FeCo4Pt6Cu (space group Pmm2) / HSE06 (remark: doubtful: the cell isn't fully relaxed) / atomic volume: 14 A^3/atom
Ni4GeSi3 (space group P4mm, no. 99) / HSE06 / atomic volume: 12 A^3/atom
FeCo8 (space group I4/mmm), -0.8% uniaxial strain along [100] / PET-OMat-S (machine-learned potential) / atomic volume: 11 A^3/atom
FeSi-type SnRh / BEEF-vdW / atomic volume: 18 A^3/atom [experiment: volume = 16.92 Å³/atom (diffraction)]
Li4Ba2SrCaBi4 (space group C2/m) / SevenNet-0 (machine-learned potential) / atomic volume: 31 A^3/atom
K2PdSe2 (space group Cmc21) / PET-OMat-S (machine-learned potential) / atomic volume: 29 A^3/atom
Mg2HgS2Te (space group P3m1, no. 156), uniaxial strain ∥ [0001]: -0.5% / vdW-DF3-opt1 / atomic volume: 27 A^3/atom
MnP-type WP (space group Pnma, no. 62) / r2SCAN / atomic volume: 15 A^3/atom [experiment: volume = 14.39 Å³/atom (diffraction)]
PdSn (space group Pnma), +0.75% uniaxial strain along [100] / r2SCAN / atomic volume: 20 A^3/atom [experiment: unstrained PdSn (Pnma): volume = 18.74 Å³/atom (diffraction)]
ZnCaBaSe3 (space group P1, no. 1), ordering with P1 symmetry, 67% of pairs unlike / PBEsol / atomic volume: 28 A^3/atom
AuPtCu7 (space group Imm2, no. 44), (100) in-plane biaxial strain of +0.8% / PET-MAD-S 1.6 (machine-learned potential) / atomic volume: 13 A^3/atom
In2Rh8TiHf5 (space group P2/m, no. 10), (100) in-plane biaxial strain of +2.4% / PET-OMAD-S (machine-learned potential) / atomic volume: 17 A^3/atom